DFT results

| compound | symmetry | method | theoretical E$_{gap}$ [eV] | measured |
|---|---|---|---|---|
| CaMgSi | F-43m | DFT-r2SCAN | 0.90 | CaMgSi (Pnma): band gap 0.26 eV (photoemission) |
| rhombohedral antimony telluride | - | DFT-HSE06 | 0.48 | band gap 0.3 eV (tetradymite, 298 K) |